Computed values

When AsMn<sub>2</sub>SbO<sub>6</sub> (#160) is calculated with MACE-MPA-0 (machine-learned potential) (remark: without LO-TO splitting), the maximum zone-center phonon frequency (no LO-TO splitting) is 604 cm^-1.

When ordered W<sub>0.5</sub>Mo<sub>0.5</sub>O<sub>3</sub> (#99) (+1.5% (001) biaxial strain, out-of-plane dimension fixed) is calculated with PET-MAD-S 1.6 (machine-learned potential) (remark: without LO-TO splitting), the maximum zone-center phonon frequency (no LO-TO splitting) is 941 cm^-1.

We ran PET-OMat-S (machine-learned potential) on TaAgAl<sub>2</sub> (#139) (remark: without LO-TO splitting) and found that its maximum zone-center phonon frequency (no LO-TO splitting) is 277 cm^-1.

When FeCoB2 (I-4m2) is calculated with MACE-MPA-0 (machine-learned potential) (remark: without LO-TO splitting), the maximum zone-center phonon frequency (no LO-TO splitting) is 739 cm^-1.

When ordered Si<sub>0.5</sub>Ge<sub>0.5</sub> (#166) (under biaxial strain of -2% in the (0001) plane) is calculated with GFN1-xTB (tight binding) (remark: without LO-TO splitting), the maximum zone-center phonon frequency (no LO-TO splitting) is 467 cm^-1. In experiments on Si0.5Ge0.5 (diamond-type random alloy, Fd-3m), the highest zone-centre phonon is 490 cm⁻¹ (film, 300 K, Raman scattering).

When Co<sub>5</sub>Cu (#164) is calculated with MEAM (force field) (remark: without LO-TO splitting), the maximum zone-center phonon frequency (no LO-TO splitting) is 266 cm^-1.

We ran MACE-MPA-0 (machine-learned potential) on ordered Hf<sub>0.5</sub>Ti<sub>0.5</sub>NbO<sub>4</sub> (#35) (remark: without LO-TO splitting) and found that its maximum zone-center phonon frequency (no LO-TO splitting) is 608 cm^-1.

We ran DFT-PBEsol on BaSnZr<sub>2</sub>O<sub>6</sub> (#25) (remark: without LO-TO splitting) and found that its maximum zone-center phonon frequency (no LO-TO splitting) is 697 cm^-1.

When 2H-gallium phosphide (-0.8% uniaxial deformation along [0001]) is calculated with DFT-PBEsol (remark: without LO-TO splitting), the maximum zone-center phonon frequency (no LO-TO splitting) is 372 cm^-1. Experimentally, unstrained GaP (zinc blende, F-43m) has a highest zone-centre phonon of 367 cm⁻¹ (Raman spectroscopy).

When hcp copper (under biaxial strain of -2.4% in the (11-20) plane) is calculated with PET-OMat-S (machine-learned potential) (remark: without LO-TO splitting), the maximum zone-center phonon frequency (no LO-TO splitting) is 266 cm^-1.

We ran DFT-r2SCAN on Fe<sub>3</sub>Sn (#225) (remark: without LO-TO splitting) and found that its maximum zone-center phonon frequency (no LO-TO splitting) is 254 cm^-1.

When hcp aluminum (#194) (under biaxial strain of +0.5% in the (0001) plane) is calculated with PET-OMat-S (machine-learned potential) (remark: without LO-TO splitting), the maximum zone-center phonon frequency (no LO-TO splitting) is 286 cm^-1.